FeHf₄ (I4/m, No. 87), external pressure of 6 GPa; MACE-MPA-0 (machine-learned potential) (remark: without LO-TO splitting); top optical phonon: 160 cm-1
Al₂In₄PSb₅ (P3m1, No. 156), under biaxial strain of +3% in the (0001) plane; PET-OMat-S (machine-learned potential) (remark: without LO-TO splitting); top optical phonon: 303 cm-1
KMgSb (P6₃/mmc, No. 194); DFT (r2SCAN) (remark: without LO-TO splitting); top optical phonon: 275 cm-1
YCu2Si2 (I4/mmm); DFT (PBEsol) (remark: without LO-TO splitting); top optical phonon: 457 cm-1
AgC4N3 (Ima2); rVV10 (remark: without LO-TO splitting); top optical phonon: 2228 cm-1
ordered CsNa₁.₅Li₀.₅Sb₀.₅As₀.₅ (Pm, No. 6); DFT (PBEsol) (remark: without LO-TO splitting); top optical phonon: 277 cm-1
RuSc₄ (I4/m, No. 87); PET-MAD-S 1.6 (machine-learned potential) (remark: without LO-TO splitting); top optical phonon: 273 cm-1
ordered La₂Al₂Se₀.₅S₀.₅ (C2/m, No. 12); DFT (PBEsol) (remark: without LO-TO splitting); top optical phonon: 410 cm-1
Be₃SeTe₃Zn (Pm, No. 6), under biaxial strain of -1% in the (100) plane; hybrid DFT (HSE06) (remark: without LO-TO splitting); top optical phonon: 534 cm-1
BiS₃Sb (Pmn2₁, No. 31), lattice parameters set to BiSbSe₃ values; SevenNet-0+D3(BJ) (machine-learned potential) (remark: without LO-TO splitting); top optical phonon: 288 cm-1
orthorhombic black phosphorus, under +3% shear between [100] and [001]; rVV10 (remark: without LO-TO splitting); top optical phonon: 454 cm-1; vs experimental value: unstrained P (orthorhombic A17 black phosphorus, Cmce): highest zone-centre phonon 467 cm⁻¹ (Raman)
Ag₂Rh₅ (I4/mmm, No. 139), +3% uniaxial strain parallel to [001]; DFT (r2SCAN) (remark: without LO-TO splitting); top optical phonon: 223 cm-1
Ti2W2CN (Imm2); MACE-MPA-0 (machine-learned potential) (remark: doubtful: it relaxed to a cell whose proportions differ from the given one's by over 8%; without LO-TO splitting); top optical phonon: 611 cm-1
Ga₂Na₅ (R3̄m, No. 166); hybrid DFT (HSE06) (remark: without LO-TO splitting); top optical phonon: 174 cm-1
HfIrLiSi (F4̄3m, No. 216); DFT (LDA) (remark: without LO-TO splitting); top optical phonon: 426 cm-1
AuIn₄PtSc₆ (I4/mmm, No. 139); PET-MAD-S 1.6 (machine-learned potential) (remark: without LO-TO splitting); top optical phonon: 232 cm-1
RbInC2O6 (R-3); DFT (PBEsol) (remark: without LO-TO splitting); top optical phonon: 1396 cm-1
Be2Zn3S4Se (I-4m2), +3.6% shear strain between [100] and [001]; DFT (PBEsol) (remark: without LO-TO splitting); top optical phonon: 591 cm-1
Ag₂LiSi (Fm3̄m, No. 225); HSE12s+SOC (remark: without LO-TO splitting); top optical phonon: 333 cm-1
S₂Sb₃ (R3̄m, No. 166); DFT (r2SCAN) (remark: without LO-TO splitting); top optical phonon: 220 cm-1
alpha-germanium selenide, -0.5% uniaxial strain parallel to [010]; DFT (LDA) (remark: without LO-TO splitting); top optical phonon: 219 cm-1; vs experimental value: unstrained GeSe (gamma, hexagonal layered, P63mc): highest zone-centre phonon 269 cm⁻¹ (Raman spectroscopy)
GeIrTi (P6̄m2, No. 187), +1.5% uniaxial strain parallel to [0001]; PET-OMat-S (machine-learned potential) (remark: without LO-TO splitting); top optical phonon: 258 cm-1
AgBr₆Fr₂Lu (Fm3̄m, No. 225), ε = +1.5% along [110], all other strain components zero; DFT (PBEsol) (remark: without LO-TO splitting); top optical phonon: 180 cm-1
Cu₂GaO₄Sc (P3̄m1, No. 164); DFT (r2SCAN) (remark: without LO-TO splitting); top optical phonon: 756 cm-1